First-principles data

Compound  Space group  Case  Method  Remark  Result  experiment
DyCu3Ga2  P6/mmm  -  r²SCAN  -  average volume per atom 15.8 Å^3/atom  -
SnS2  Fd-3m  -  LDA  -  average volume per atom 22.3 Å^3/atom  -
TiAgZnCd  P4mm, no. 99  in the TiAgZnIn lattice  LAK  -  DOS within ~0.2 eV of EF 0.708 states/eV per atom; Fermi-surface average of vF 3.881 10⁵ m/s  -
CaLu₂Ru  P4/mmm, no. 123  -  PBEsol  -  DOS within ~0.2 eV of EF 0.651 states/eV per atom; shear modulus (VRH average) 30.32 GPa; VRH-averaged elastic modulus E 76.28 GPa; elastic tensor component C11 150.3 GPa; elastic tensor component C12 11.61 GPa; elastic tensor component C13 26.98 GPa  -
Sr2Au4ZnAgAl4  C2/m  -  HSE06  -  calculated bandgap energy 0.00 eV  -
KBr2  C2/m  -  HSE06  -  average volume per atom 42.4 Å^3/atom  -
Ag2ZnGeS3Te  Cm  -  PBEsol  -  average volume per atom 22.7 Å^3/atom  -
TaNb₂Mn₃  P4/mmm, no. 123  -  HSE06  -  average volume per atom 14.1 Å^3/atom  -
MgRuAs  P-62m  -  optB88-vdW  -  enthalpy of formation -0.35 eV/atom  -
TiTaAl₄  Amm2, no. 38  -  r²SCAN  -  enthalpy of formation -0.38 eV/atom  -
ordered SnS₀.₈Te₀.₂  C2/m, no. 12  -  PBEsol  -  lowest optical phonon frequency at Γ (imaginary shown as negative) -26.88 cm^-1  -
Sr₂CdO₃  I4/mmm, no. 139  -  MACE-MPA-0 (machine-learned potential)  -  lowest optical phonon frequency at Γ (imaginary shown as negative) 50.75 cm^-1  -
ordered CuAlS₁.₅Te₀.₅  C2, no. 5  -  LDA  -  lowest optical phonon frequency at Γ (imaginary shown as negative) 67.28 cm^-1  -
LiTlO  R-3m, no. 166  -  vdW-DF3-opt1  -  lowest optical phonon frequency at Γ (imaginary shown as negative) 37.04 cm^-1  -
In5P3AsSb  Cm  +2.25% biaxial strain in the (001) plane  PET-MAD-S 1.6 (machine-learned potential)  -  lowest optical phonon frequency at Γ (imaginary shown as negative) 45.77 cm^-1  -
Mo₃As  Pm-3n, no. 223  in the Nb₃As lattice  PBEsol  doubtful  DOS within ~0.2 eV of EF 0.793 states/eV per atom  -
ilmenite NiTiO₃  R-3, no. 148  uniaxially strained by +3% along [1-100]  r²SCAN  not the ground state; without LO-TO splitting  highest-frequency Γ mode without LO–TO splitting 687 cm^-1  unstrained NiTiO3 (R-3): highest zone-centre phonon 705 cm⁻¹ (powder, Raman spectroscopy)
BaSrY2Se6  Cm  -  MACE-MPA-0+D3(BJ) (machine-learned potential)  doubtful: it relaxed to a cell whose proportions differ from the given one's by over 8%  enthalpy of formation -1.74 eV/atom  -
Mo5Ir  Cmmm  -  r²SCAN  -  crystal density 12.01 g cm⁻³; ⟨dNN⟩ 2.687 Å; lattice parameter along the a axis 4.457 Å; unit cell dimension b 9.372 Å; unit-cell parameter c 4.447 Å; average of the 8 shortest interatomic distances from the Mo site 2.714 Å  -
wurtzite BeO  -  P = 4 GPa  PBEsol  -  average volume per atom 6.8 Å^3/atom  BeO (P63mc) at ambient pressure: volume 6.90 Å³/atom (diffraction)
Ca₂Au₂SeTeF₂  P4mm, no. 99  -  LDA  -  average volume per atom 18.2 Å^3/atom  -
ReAgF₆  R-3, no. 148  -  MACE-MPA-0 (machine-learned potential)  -  average volume per atom 17.4 Å^3/atom  -
ordered In₀.₂Al₀.₈As₀.₂Sb₀.₈  R3m, no. 160  uniaxially strained by +0.75% along [11-20]  PBEsol  -  lowest optical phonon frequency at Γ (imaginary shown as negative) 29.51 cm^-1  -
Ca₃MoO₆  R-3, no. 148  -  PBEsol  -  enthalpy of formation -2.79 eV/atom  -
zincblende MgS  -  -  B1WC  -  calculated bandgap energy 4.43 eV  -
Sr₂AgAuAsPO₈  Amm2, no. 38  -  PBEsol  -  hole conductivity effective mass (directional harmonic mean) 1.678 m_e; shear modulus (VRH average) 26.99 GPa; VRH-averaged elastic modulus E 73.89 GPa; highest Γ-point phonon frequency of the simulation cell 968.8 cm^-1; formation energy referenced to the Amm2 phases of Sr₂Ag₂AsPO₈ and Sr₂Au₂AsPO₈ 5.44 meV/atom; Poisson's ratio (Hill) 0.369  -
Ga4SeS3  Cm  -  MACE-MPA-0+D3(BJ) (machine-learned potential)  -  shear modulus (VRH average) 23.13 GPa; VRH-averaged elastic modulus E 57.42 GPa; Poisson's ratio (Hill) 0.241  -
Mn₃AuN  P-4m2, no. 115  -  r²SCAN  -  magnetic moment 0.00 μ_B/atom  -
rhombohedral LaFeO3  R-3c  +1.2% biaxial strain in the (0001) plane  AM05  -  magnetic moment 0.76 μ_B/atom  unstrained LaFeO3 (orthorhombic perovskite, Pnma): saturation moment per atom 0.0088 μB (single crystal, in a saturating field, weak ferromagnetic moment of canted antiferromagnet)
ordered Cd₀.₂₅Zn₀.₇₅S₀.₇₅Se₀.₂₅  Pmm2, no. 25  -  PBEsol  -  B0 70 GPa  -
Li2HfP2  P-3m1  -  LDA  -  calculated bandgap energy 0.00 eV  -
Cu₂HgSiSSe₃  Cm, no. 8  -  WC  doubtful: it includes the strain energy of another functional's geometry  enthalpy of formation -0.31 eV/atom  -